[PET-MAD-S 1.6 (machine-learned potential)] tetragonal La3O4At (#123): lowest optical phonon at the zone centre (negative if imaginary) = 40.32 cm⁻¹
[HSE06+D3(BJ)] monoclinic C4HClN2S2 (#14), at 1.5 GPa (remark: without LO-TO splitting): highest zone-center phonon frequency = 3203 cm-1
[DFT (r2SCAN)] tetragonal Pd5Co2Sn (#139): density of states within about 0.2 eV of the Fermi level = 0.576 states/eV per atom, spin polarisation near the Fermi level = -47.54 %, shear modulus (Hill average) = 55.63 GPa, Young's modulus (Hill average) = 150.3 GPa, elastic constant C11 = 219.8 GPa, elastic constant C12 = 152.2 GPa
[hybrid DFT (HSE06)] Pb2Mg2SSe3 (P4mm), at 4.5 GPa: theoretical band gap = 1.37 eV
[DFT-PBEsol] triclinic CaAg2PbSSe3 (#1), at 1 GPa: density of states within about 0.2 eV of the Fermi level = 0.482 states/eV per atom
[HSE12s] tetragonal WGe2 (tungsten digermanide) (#139), +2.4% biaxial strain in the (110) plane: theoretical band gap = 0.00 eV
[hybrid DFT (HSE06)] orthorhombic MoS3 (molybdenum trisulphide) (#60): theoretical smallest direct gap = 1.719 eV
[DFT-PBEsol] chalcopyrite CdSiAs2 (I-42d): mean electron effective mass = 0.05 m_e
[HSEsol] AlB2-type chromium diboride, +2% biaxial strain in the (0001) plane: density of states within about 0.2 eV of the Fermi level = 0.176 states/eV per atom, spin polarisation near the Fermi level = 10.09 %, largest spin moment on one atom = 2.408 μB; vs experimental value: unstrained CrB2 (hexagonal C32 (AlB2-type), P6/mmm): ordered moment 0.5 μB (single crystal, for Cr, neutron scattering)
[DFT-PBEsol] perovskite YRuO3: formation energy = -2.30 eV/atom
[PET-OMat-S (machine-learned potential)] rhombohedral Ti3Ru4Zn (#166): lowest optical phonon at the zone centre (negative if imaginary) = 127.3 cm⁻¹
[DFT (r2SCAN)] trigonal SrRhO6I (#149) (remark: doubtful: two programs disagree under PBEsol): theoretical smallest direct gap = 2.342 eV
[DD-r2SCANH] COS (R3m), +1% biaxial strain in the (10-10) plane: theoretical band gap = 8.64 eV
[TM] trigonal Ti5Cu3Al2 (#156) (remark: doubtful: it includes the strain energy of another functional's geometry): formation energy = -0.02 eV/atom
[hybrid DFT (HSE06)] rhombohedral CdSiF6 (#148): theoretical smallest direct gap = 7.694 eV
[hybrid DFT (HSE06)] Zn3P2O8 (P-1), -0.75% uniaxial strain along [010]: lattice constant a = 4.964 Å, lattice constant b = 5.143 Å, lattice constant c = 6.578 Å, density = 4.325 g/cm³, mean distance to the nearest neighbour = 1.632 Å, shortest distance from P to its first shell of neighbours = 1.519 Å; vs experimental value: unstrained Zn3P2O8 (monoclinic): density 4 g/cm³ (288 K)
[MACE-MPA-0 (machine-learned potential)] monoclinic K2HgSnS4 (#5): lowest optical phonon at the zone centre (negative if imaginary) = 47.69 cm⁻¹
[DFT (r2SCAN)] monoclinic Pb2HgSnTeSe3 (#6), at 6 GPa: longest distance from Te to its first shell of neighbours = 3.106 Å, change in volume = -10.81 %
[DFT (r2SCAN)] Ti7Co (Pm-3): formation energy = 0.10 eV/atom
[optB88-vdW] rhombohedral Mn2NiMoO6 (#146) (remark: doubtful): formation energy = -1.79 eV/atom
[revPBE0] In5Ga2PSb6 (R3m): theoretical smallest direct gap = 0.527 eV
[BEEF-vdW] monoclinic Sc4AsTeSeS (#10) (remark: doubtful): density of states within about 0.2 eV of the Fermi level = 0.519 states/eV per atom
[hybrid DFT (HSE06)] trigonal SiC (carborundum) (#156), -2% biaxial strain in the (11-20) plane: theoretical band gap = 2.37 eV; vs experimental value: unstrained SiC (4H, P63mc): band gap 3.26 eV (below 5 K)
[DFT-PBEsol] GeC (R3m): hole mass (harmonic mean over directions) = 0.396 m_e